| formula | space group | system | theory | result | observed |
|---|---|---|---|---|---|
| indium aluminum phosphide (In3Al2P5) | Imm2, orthorhombic | - | GGA-PBE | average electron effective mass 0.11 mₑ | - |
| delta-MoN | P6_3mc, hexagonal | point defect Va_Mo^{×} (site 1 of 2), 32-atom cell | GGA-PBEsol | N(E) within ~0.4 eV of EF 0.432 states/eV per atom | - |
| hcp Mg | P63/mmc | - | MEAM (force field) | volume per atom 23.2 Å³ per atom | volume 23.79 Å³/atom (diffraction) |
| C40 TaGe2(0001) | - | 11.2 Å film | PET-OMat-S (machine-learned potential) | surface energy σ 1.48 J/m2 | - |